Comparing methods with experiment: volume

C4H8Cl2GeO2 (C2/c): calculated: r²SCAN+rVV10 10.96 Å³/atom | expt.: 11.36 Å³/atom (173 K, diffraction)
Cu2P8Se3Br2 (Pbcm): calculated: r²SCAN+rVV10 24.05 Å³/atom | expt.: 24.20 Å³/atom (diffraction)
4H-BaRhO3: calculated: r²SCAN 13.78 Å³/atom; GGA-PBEsol 13.43 Å³/atom | expt.: 13.78 Å³/atom (diffraction)
C16H11OCl (P1): calculated: r²SCAN+D3(BJ)-ATM 10.04 Å³/atom; HSE06+D3 10.29 Å³/atom; SevenNet-l3i5+D3(BJ) (machine-learned potential) 9.776 Å³/atom | expt.: 10.22 Å³/atom (100 K, diffraction)
C15 PuCo2 (Fd-3m): calculated: r²SCAN 15.18 Å³/atom | expt.: 14.55 Å³/atom (diffraction)
S (Pnnm): calculated: PET-OMat-S+D3(BJ) (machine-learned potential) 25.14 Å³/atom; LDA 22.97 Å³/atom; HSE06+D3 24.9 Å³/atom | expt.: 26.05 Å³/atom (diffraction)
NdNiGa2 (Cmmm): calculated: GGA-PBE 19.29 Å³/atom; r²SCAN 18.87 Å³/atom; r²SCAN+rVV10 18.65 Å³/atom | expt.: 19.02 Å³/atom (diffraction)
PbBi2Nb2O9 (Cmc21): calculated: r²SCAN 14.09 Å³/atom; HSE 14.21 Å³/atom | expt.: 13.79 Å³/atom (diffraction); 13.76 Å³/atom (diffraction); 13.78 Å³/atom (diffraction)
Cs4Ni3F10 (Cmce): calculated: r²SCAN+U 17.94 Å³/atom | expt.: 18.05 Å³/atom (293 K, diffraction)
Ba2Ni7F18 (P-1): calculated: PBE+U 12.74 Å³/atom; r²SCAN+U 12.32 Å³/atom | expt.: 12.29 Å³/atom (diffraction); 12.36 Å³/atom (diffraction)
C2H9GaN2 (Cc): calculated: r²SCAN+rVV10 8.93 Å³/atom | expt.: 9.68 Å³/atom (173 K, diffraction)
Li6Zr2O7 (C2/c): calculated: r²SCAN 10.42 Å³/atom; HSE 10.35 Å³/atom; the RPA on the volume (on r²SCAN's orbitals) 10.4 Å³/atom | expt.: 10.46 Å³/atom (diffraction)
EuIrIn4 (Cmcm): calculated: r²SCAN 23.7 Å³/atom | expt.: 23.69 Å³/atom (293 K, diffraction)
HoPtSn (P-62m): calculated: r²SCAN 21.34 Å³/atom; GGA-PBE 21.76 Å³/atom | expt.: 21.00 Å³/atom (diffraction)
C5H6CdCl3N3O2 (C2/c): calculated: r²SCAN+rVV10 12.87 Å³/atom | expt.: 13.59 Å³/atom (150 K, diffraction)
NaBiO2 (C2/c): calculated: GGA-PBEsol 15.21 Å³/atom; HSE 15.84 Å³/atom; r²SCAN 15.51 Å³/atom | expt.: 15.60 Å³/atom (diffraction)